Simulation summary

crystal & space group & case & experiment & method & remark & cell volume per atom [Å^3/atom] \\
\hline
BaTiO3 & Amm2 & +1% biaxial strain in the (001) plane & unstrained BaTiO3 (Amm2): volume 12.87 Å³/atom (diffraction) & DFT (PBEsol) & - & 12.9 \\
t-zirconia & - & +1.5% biaxial strain in the (001) plane & unstrained ZrO2 (P42/nmc): volume 11.16 Å³/atom (diffraction) & MACE-MPA-0 (machine-learned potential) & - & 12.0 \\
Ga$_7$Te$_{10}$ & R32 & -2% biaxial strain in the (0001) plane & unstrained Ga7Te10 (R32): volume 31.10 Å³/atom (diffraction) & DFT (PBE) & - & 32.3 \\
GeSn$_3$O$_8$ & Cmmm & - & - & MACE-MPA-0 (machine-learned potential) & - & 11.8 \\
ZrTiNb$_2$N$_4$ & R3m & +1% biaxial strain in the (0001) plane & - & PET-OMat-S (machine-learned potential) & - & 11.1 \\
LaBi2FeO6 & R3 & - & - & PET-OMat-S (machine-learned potential) & - & 15.4 \\
RbAgF$_3$ & Pm-3m & +1% uniaxial strain along [111] & unstrained RbAgF3 (I4/mcm): volume 16.94 Å³/atom (diffraction) & DFT-LDA & - & 15.5 \\
InBSF$_4$ & F-43m & - & - & DFT (PBE) & - & 13.5 \\
Pt$_4$Ni$_2$Ge$_3$ & Amm2 & - & - & DFT-LDA & - & 14.0 \\
InBiS$_2$ & P-6m2 & - & - & r²SCAN+SOC & - & 28.8 \\
La4Ni13C4 & Cmmm & - & - & DFT (PBE) & - & 13.8 \\
KBiO$_2$ & R-3m & - & KBiO2 (C2/c): volume 18.92 Å³/atom (diffraction) & DFT (PBE) & - & 18.0 \\
Ba$_3$Zr$_2$S$_7$ & I4/mmm & -0.8% biaxial strain in the (001) plane & unstrained Ba3Zr2S7 (I4/mmm): volume 26.55 Å³/atom (295 K, diffraction) & PET-MAD-S 1.6 (machine-learned potential) & - & 26.6 \\
KLaHf$_2$O$_6$ & I-42m & - & - & MACE-MPA-0+D3(BJ) (machine-learned potential) & - & 13.6 \\
HfSSe & P2/m & +3% biaxial strain in the (100) plane & - & rev-vdW-DF2 & - & 24.7 \\
BiTaF$_8$ & Cmmm & at 1.5 GPa & - & PBE+D3(BJ) & - & 13.4 \\
Ba$_2$ZrPbO$_6$ & P4/mmm & - & - & WC & - & 15.3 \\
Cd3SeTe2 & P3m1 & - & - & DFT (PBEsol) & - & 32.1 \\
vanadium dioxide (VO$_2$) & I4$_1$/amd & at 3 GPa & VO2 (P21/c) at ambient pressure: volume 9.79 Å³/atom (diffraction) & CHGNet 0.3.0 (machine-learned potential) & - & 11.2 \\
TaV$_3$C$_4$ & P-6m2 & - & - & MACE-MPA-0 (machine-learned potential) & - & 11.4 \\
PtNi$_3$Ge$_4$ & Pm & +0.5% biaxial strain in the (100) plane & - & DFT (PBE) & - & 14.6 \\
Zr$_2$TaCo$_3$ & Cm & - & - & EAM (force field) & doubtful: it relaxed to a cell whose proportions differ from the given one's by over 8% & 15.6 \\
TiCoNiSi$_6$ & P3m1 & +1% uniaxial strain along [11-20] & - & DFT (PBE) & - & 14.3 \\
Si$_2$CGe & P-4m2 & - & - & PET-OMat-S (machine-learned potential) & - & 15.4 \\
PtNi$_3$GeSi$_3$ & Pm & - & - & DFT (PBE) & - & 13.4 \\
FeNi$_3$B$_4$ & Pm & - & - & DFT (PBEsol) & - & 7.8 \\
pyrite-type ruthenium disulfide & Pa-3 & - & volume 14.72 Å³/atom (diffraction) & DFT-LDA & - & 14.4 \\
RuNiGe2 & P21 & - & - & SevenNet-l3i5 (machine-learned potential) & - & 14.0 \\
Ho2La5Mn4C9 & C2/m & - & - & DFT (PBE) & - & 16.6 \\
rock-salt neodymium monosulfide & - & - & volume 23.03 Å³/atom (diffraction) & PET-OMat-S (machine-learned potential) & - & 23.8 \\
ScGaN2 & P3m1 & - & - & DFT (PBEsol) & - & 13.0 \\
Pb$_2$HfSnO$_6$ & P4/mmm & at 5 GPa & - & SevenNet-0 (machine-learned potential) & - & 13.8 \\